First-principles data

PET-OMat-S (machine-learned potential) predicts that Ge2SeTe (space group Cm) has a Voigt–Reuss–Hill shear modulus of 20.44 GPa, a VRH-averaged elastic modulus E of 50.85 GPa, a Poisson's ratio (Voigt–Reuss–Hill average) of 0.244, a longitudinal sound speed in the polycrystalline material of 3.290 km/s, a transverse elastic wave velocity in the polycrystal of 1.914 km/s and a Debye temperature from elastic wave velocities of 212.9 K.
DFT (PBEsol) gives Hg2ZnSTe2 (space group Imm2, #44) (remark: doubtful) a Voigt–Reuss–Hill shear modulus of 15.94 GPa, a VRH-averaged elastic modulus E of 43.21 GPa, a Poisson's ratio (Voigt–Reuss–Hill average) of 0.356, a longitudinal sound speed in the polycrystalline material of 3.146 km/s, a transverse elastic wave velocity in the polycrystal of 1.489 km/s and a Debye temperature from elastic wave velocities of 162.3 K.
MACE-MPA-0 (machine-learned potential) gives zinc-blende GaAs (space group F-43m) a Voigt–Reuss–Hill shear modulus of 33.22 GPa, a VRH-averaged elastic modulus E of 85.09 GPa, a C11 of 92.04 GPa, a C12 of 50.94 GPa, a C44 of 45.84 GPa and a Poisson's ratio (Voigt–Reuss–Hill average) of 0.281. Measurements on it find a shear modulus of 46.6 GPa, a Young's modulus of 119 GPa (single crystal), a C11 of 118.1 GPa, a C12 of 53.8 GPa (cubic, single crystal), a C44 of 59.4 GPa (at room temperature, on a single crystal) and a Poisson's ratio of 0.24.
r2SCAN meta-GGA gives GaInO3 (space group R-3, #148) a Voigt–Reuss–Hill shear modulus of 80.87 GPa, a VRH-averaged elastic modulus E of 214.0 GPa, a C11 of 344.9 GPa, a C12 of 168.7 GPa, a C13 of 126.6 GPa and a C33 of 296.7 GPa.
DFT-LDA predicts that zinc blende cadmium(II) sulfide has a Voigt–Reuss–Hill shear modulus of 18.35 GPa, a VRH-averaged elastic modulus E of 50.51 GPa, a C11 of 81.79 GPa, a C12 of 61.51 GPa, a C44 of 27.27 GPa and a Poisson's ratio (Voigt–Reuss–Hill average) of 0.377. In experiments on CdS (hexagonal, P63mc), the shear modulus is 15 GPa (293 K, polycrystal average from single-crystal data), the Young's modulus is 42 GPa (polycrystal, 293 K) and the Poisson's ratio is 0.38 (293 K, polycrystal average from single-crystal data).
SevenNet-0 (machine-learned potential) predicts that Sc3InGaN5 (space group R3m) has a Voigt–Reuss–Hill shear modulus of 68.10 GPa, a VRH-averaged elastic modulus E of 182.3 GPa, a highest zone-center phonon frequency of the computed cell of 617.5 1/cm, a Poisson's ratio (Voigt–Reuss–Hill average) of 0.338, a longitudinal sound speed in the polycrystalline material of 6.997 km/s and a transverse elastic wave velocity in the polycrystal of 3.460 km/s.
PET-MAD-S 1.6 (machine-learned potential) predicts that GaAlNP (space group R3m, #160) has a Voigt–Reuss–Hill shear modulus of 54.01 GPa, a VRH-averaged elastic modulus E of 136.9 GPa, a C11 of 162.4 GPa, a C12 of 55.99 GPa, a C13 of 51.30 GPa and a C33 of 257.6 GPa.
SevenNet-0 (machine-learned potential) predicts that Hf4Zr6AlVN12 (space group C2, #5) has a Voigt–Reuss–Hill shear modulus of 90.90 GPa, a VRH-averaged elastic modulus E of 244.1 GPa, a highest zone-center phonon frequency of the computed cell of 550.5 1/cm, a mixing energy relative to Hf2Zr3VN6 and Hf2Zr3AlN6 in the C2 structure of 3.350 meV/atom, a Poisson's ratio (Voigt–Reuss–Hill average) of 0.343 and a longitudinal sound speed in the polycrystalline material of 6.509 km/s.